Simulation summary

When CdHg3S4 (P-43m) (-1.5% biaxial strain in the (110) plane) is calculated with r2SCANh, the computed Eg (direct) is 0.711 eV.
When rhombohedral SiCl3 (R-3) is calculated with r2SCAN+D3(BJ), the conduction-band effective mass is 1.44 mₑ.
We ran DFT-r2SCAN on monoclinic TaVSi6C8 (Pm) and found that its mean atomic volume is 11.0 Å^3/atom.
When orthorhombic BaSr3O3 (Imm2) ((001)-plane biaxial strain: -0.5%) is calculated with DFT-HSE06, the largest Sr–ligand distance in the first coordination shell is 2.468 Å.
When InSe (C2/m) (+1% uniaxial strain along [100]) is calculated with HSE06+D3, the mean atomic volume is 27.9 Å^3/atom.
We ran rVV10 on triclinic C7H3ClN2O2 (P-1) and found that its mean atomic volume is 12.1 Å^3/atom. As measured, it has a volume of 12.91 Å³/atom (294 K, diffraction).
When orthorhombic AuAlSTe (I212121) is calculated with DFT-PBEsol, the mean atomic volume is 24.7 Å^3/atom.
We ran DFT-r2SCAN on ZrPt7 (I4/mmm) and found that its D(E) averaged from about 0.2 eV below to about 0.2 eV above EF is 0.866 states/eV per atom.
When trigonal Ti5Cu3Pt2 (P3m1) is calculated with PET-OMat-S (machine-learned potential), the bulk modulus B is 128 GPa.
When hexagonal VSe2 (P63mc) is calculated with DFT (LDA) (remark: doubtful: it includes the strain energy of another functional's geometry), the formation energy per atom is -0.71 eV/atom.
When Bi2O2Se (I4/mmm) is calculated with DFT-r2SCAN, the mean atomic volume is 18.7 Å^3/atom. Measurements on it find a volume of 18.49 Å³/atom (diffraction).
When monoclinic K2PbGe2Te4 (C2/m) is calculated with DFT-r2SCAN, the mass per unit volume is 5.157 g/cm^3, the average nearest-neighbor distance ⟨dNN⟩ is 2.976 Å, the a-axis lattice constant is 17.93 Å, the b is 4.251 Å, the lattice constant c is 9.028 Å and the ∠(a, c) of the conventional cell is 118.2 deg.
We ran PET-MAD-S 1.6 (machine-learned potential) on YPd (Pm-3m) and found that its Debye temperature ΘD from the average sound velocity is 231.7 K.
When orthorhombic NbCuAl (Imma) is calculated with DFT-PBEsol, the mean atomic volume is 14.3 Å^3/atom.
When tetragonal Ni5GaSi (P4/mmm) is calculated with DFT-PBEsol, the mean atomic volume is 11.5 Å^3/atom.
We ran DFT-PBEsol on TiSiC2 (P63mc) and found that its formation energy per atom is -0.10 eV/atom.
When triclinic Sr2CaGa2P4 (P1) (uniaxial strain ∥ [100]: +0.5%) is calculated with DFT-PBEsol, the conduction-band effective mass is 0.39 mₑ.
We ran PET-OMat-S (machine-learned potential) on rhombohedral Sb4Al3P6As (R3m) and found that its mean atomic volume is 28.5 Å^3/atom.
When hexagonal PbCdSe2 (P63mc) (uniaxial strain ∥ [11-20]: -3%) is calculated with DFT-r2SCAN, the computed Eg (direct) is 1.556 eV.
We ran BEEF-vdW on Mn3Pd4In (I4/mmm) (at 2 GPa) (remark: not the ground state; doubtful: it relaxed to a cell whose proportions differ from the given one's by over 8%) and found that its D(E) averaged from about 0.2 eV below to about 0.2 eV above EF is 0.456 states/eV per atom, its spin polarisation near the Fermi level is -27.35 % and its highest spin magnetic moment among all atomic sites is 4.059 μ_B.
When trigonal InGa7Se5S3 (P3m1) is calculated with HSE06+D3, the computed Eg (direct) is 1.946 eV.
When ZrSn3Se6Te2 (P3m1) is calculated with DFT (LDA) (remark: doubtful: it includes the strain energy of another functional's geometry), the formation energy per atom is -0.52 eV/atom.
When orthorhombic Ti3SiB (Cmcm) is calculated with DFT (LDA), the formation energy per atom is -0.64 eV/atom.
When orthorhombic BaP2O4H4 (Ccce) (uniaxial strain ∥ [001]: +0.5%) is calculated with HSE06+D3(BJ), the computed Eg (direct) is 6.719 eV and the direction-averaged hole mass mh (harmonic mean) is 1.610 mₑ.
When wolframite-type MgWO4 (P2/c) (uniaxial strain ∥ [100]: +1.5%) is calculated with DFT-PBEsol, the computed Eg (direct) is 3.447 eV. Experimentally, unstrained MgWO4 (wolframite, monoclinic, P2/c) has a band gap of 4.06 eV.
We ran r2SCAN-L on hexagonal Hf3RhNi2Al3 (P-62m) and found that its formation energy per atom is -0.70 eV/atom.
When rhombohedral CaAgTeBr (R-3m) is calculated with DFT-r2SCAN, the conduction-band effective mass is 0.29 mₑ.
We ran DFT (LDA) on monoclinic MgLi2SiS2Se2 (Pm) (Pm chemical order, 50% hetero-pairs) (remark: doubtful: it includes the strain energy of another functional's geometry) and found that its energy per atom referenced to the C2 atomic arrangement is 5.736 meV atom⁻¹.
We ran HSE03 on CaF2 (Fm-3m) (-1.5% biaxial strain in the (110) plane) and found that its conduction-band effective mass is 0.55 mₑ.
When trigonal SnZnSe2 (P3m1) is calculated with r2SCAN+D3(BJ), the GH is 14.67 GPa, the VRH Young's modulus is 37.74 GPa, the C11 is 79.04 GPa, the C12 is 33.62 GPa and the C13 is 13.18 GPa.
We ran DFT (LDA) on delafossite AgAlO2 (R-3m) (-1.5% uniaxial strain along [11-20]) and found that its conduction-band effective mass is 0.51 mₑ.
We ran HSE06+D3 on rhombohedral S (R-3) ((0001)-plane biaxial strain: +1.5%) and found that its mean atomic volume is 26.6 Å^3/atom. Experimentally, unstrained S (R-3) has a volume of 24.10 Å³/atom (diffraction).